Simulation summary

Crystal, Space group, Functional, Remark, Result, expt.
CsH2PO4, P21/m, HSE06+D3, -, "lattice parameter a 4.873 Å; unit cell dimension b 6.271 Å; c-axis lattice parameter 7.747 Å; ∠(a, c) 107.69 degrees", "a = 7.912, b = 6.383, c = 4.882 Å (295 K, on the paper's own axes)"
NaSb, "P2₁/c, no. 14", BEEF-vdW, -, theoretical VBM–CBM gap 0.40 eV, band gap = 0.82 eV
α-Cl₉Cs₃Sb₂, "P321, no. 150", r2SCAN-L, -, atomic volume 33.3 Å³/atom, volume = 33.68 Å³/atom (diffraction)
orthorhombic GeS, "Pnma, no. 62", BLYP, "it relaxed far from the starting structure; of the electrons alone, at long wavelengths", index of refraction 1.89; birefringence Δn 0.830, refractive index = 3.48 (at 589 nm)
antifluorite GeMg₂, -, AM05, -, elastic constant C33 112 GPa; elastic constant C44 43.6 GPa; elastic constant C66 43.6 GPa, C44 = 46.5 GPa (sound velocities)
EuSe2, I4/mcm, LAK, -, atomic volume 27.6 Å³/atom, -
ClOV, "Pmmn, no. 59", r2SCAN+D4, -, theoretical smallest direct gap 0.94 eV, band gap = 2.0 eV (bulk)
α-CoI₂, -, r2SCAN0, -, heat of formation -0.77 eV atom⁻¹, formation enthalpy = -0.306 eV/atom (298 K)
dimorphite (As₄S₃), -, PBE+D3, -, lattice parameter a 8.850 Å; unit cell dimension b 7.786 Å; c-axis lattice parameter 10.050 Å, "a = 9.12, b = 7.99, c = 10.1 Å (diffraction, on the paper's own axes)"
Ba₂GdNbO₆ double perovskite, "I4/m, no. 87", r2SCAN+rVV10, -, heat of formation -3.41 eV atom⁻¹, -
Heusler Co₂GaV, -, r2SCANh, -, atomic volume 11.7 Å³/atom, volume = 12.08 Å³/atom (diffraction)
AgBiBr₆Cs₂, "Fm3̄m, no. 225", DFT (r2SCAN), -, elastic constant C33 41.3 GPa, -
wurtzite CdSe, "P6₃mc, no. 186", HSEsol, -, NAC-corrected ω_max at Γ 210 cm⁻¹, "zone-centre LO phonon = 211 cm⁻¹ (wurtzite, single crystal, A1)"
scheelite-type CaMoO₄, -, "PBEsol, at 300 K with vibrations, on the crystal relaxed again in that", -, atomic volume 13.0 Å³/atom, "volume = 12.99 Å³/atom (298 K, diffraction)"
CuLaOTe, "P4/nmm, no. 129", optB88-vdW, -, heat of formation -2.02 eV atom⁻¹, -
orthorhombic AsCr, -, optB88-vdW, -, spin contribution to the Cr magnetic moment 2.33 μ_B; spin contribution to the As magnetic moment 0.06 μ_B, "ordered moment = 1.7 μB (orthorhombic MnP-type, powder, for Cr, neutron diffraction)"